DFT results

| Formula | Space group | System | expt. | Method | Result |
|---|---|---|---|---|---|
| Heusler ScPd2Sn | #225 | - | band gap 0 eV (a metal, no gap) | HSE | calculated band gap 0.0 eV |
| Zr4NbGa3 | I4/mcm | - | - | r2SCAN+SOC | density of states within about 0.4 eV of the Fermi level 0.911 states/eV per atom |
| Hf4N5 | #87 | - | - | GGA-PBEsol | formation energy -1.9 eV per atom |
| YbZnPb | - | slab cut parallel to the (10-10) plane, about 8 Å thick, with lithium in place of the outermost zinc | - | TM | work function 3.6 eV |
| TiNiGeSi (100) surface | #31 | slab thickness = 7.7 Å | - | GGA-PBEsol | surface energy 1.4 J/m² |
| MnPt5P | #123 | - | ordered moment 3.051 μB (for Mn, 9 K, powder neutron diffraction) | r²SCAN | density of states within about 0.4 eV of the Fermi level 0.407 states/eV per atom; spin polarisation near the Fermi level 21.73 %; largest spin moment on one atom 4.275 μB |
| Ga5AlSn | P4/mmm | neutral H interstitial, 28-atom cell | - | GGA-PBEsol | density of states within about 0.4 eV of the Fermi level 0.388 states/eV per atom |
| AgTlI2 (100) surface | #140 | slab thickness = 12.3 Å | - | LDA | calculated band gap 1.4 eV |